Simulation summary

With revPBE, we obtain for hexagonal scandium gold carbide ScAuC (space group #186) a calculated bandgap energy of 0.41 eV.

With PBE+D3, we obtain for tetragonal Cd₂HgSeTe₂ (space group #119) a calculated bandgap energy of 0.00 eV.

With GW (G₀W₀@PBEsol), we obtain for NaLiS (space group F-43m) a calculated bandgap energy of 4.82 eV.

With DFT (PBEsol), we obtain for tetragonal ordered Ga₀.₅In₀.₅N (space group #115) a calculated bandgap energy of 0.29 eV. Experiment gives Ga0.5In0.5N (alloy, wurtzite, P63mc) a band gap of 1.75 eV (film, 295 K, optical absorption).

With PBE+D3(BJ), we obtain for tetragonal silver aluminum telluride (space group #122) a calculated bandgap energy of 1.35 eV. Experiment gives AgAlTe2 (I-42d) a band gap of 2.27 eV (chalcopyrite, 300 K).

Calculations on orthorhombic Ta-W-Mo compound TaW₂Mo (space group #47) with DFT (PBE) yield a calculated bandgap energy of 0.00 eV.

Calculations on hexagonal tungsten vanadium carbide WVC₂ (space group #187) with DFT (PBE) yield a calculated bandgap energy of 0.00 eV.

With DFT (PBE), we obtain for cubic Nb-In compound Nb₃In (space group #225) a calculated bandgap energy of 0.00 eV. When Nb3In (Pm-3n) is measured, the band gap is 0 eV (a metal, no gap).

Calculations on trigonal BeZnSeTe (space group #156) (biaxial ε∥ = +0.75%, (0001) plane) with DFT (PBEsol) yield a calculated bandgap energy of 1.27 eV.

Calculations on tetragonal LiBGeSe₄ (space group #82) with HSE06@PBE yield a calculated bandgap energy of 2.57 eV.

With LAK, we obtain for rhombohedral sodium yttrium oxide (space group #166) a calculated bandgap energy of 5.19 eV.

With HSE06@PBE, we obtain for trigonal strontium cadmium phosphide SrCd₂P₂ (space group #164) (fixed CaCd₂P₂ cell) a calculated bandgap energy of 1.80 eV. In the lab, SrCd2P2 (P-3m1) shows a band gap of 1.29 eV (a direct gap, at 298 K, by photoluminescence, on a powder).

Calculations on trigonal magnesium zinc oxide MgZn₂O₃ (space group #156) (+0.5% strain applied along the [0001] axis) with PBE0 yield a calculated bandgap energy of 3.68 eV. Measurements on MgZn2O3 (alloy, P63mc) find a band gap of 3.99 eV (film, optical transmission).

Calculations on zinc-blende ZnS (space group F-43m) (at 10 GPa) with GW (G₀W₀@PBE) yield a calculated bandgap energy of 3.84 eV. In experiments on ZnS (zincblende, F-43m) at ambient pressure, the band gap is 3.8 eV (direct).

With non-SCC DFTB (tight binding), we obtain for cubic boron nitride (space group #216) (biaxial ε∥ = -1%, (111) plane) a calculated bandgap energy of 8.76 eV. Experimentally, unstrained BN (cubic, F-43m) has a band gap of 6.4 eV.

With GW (G₀W₀@PBE), we obtain for cubic hafnium palladium silicide HfPdSi (space group #216) a calculated bandgap energy of 1.05 eV.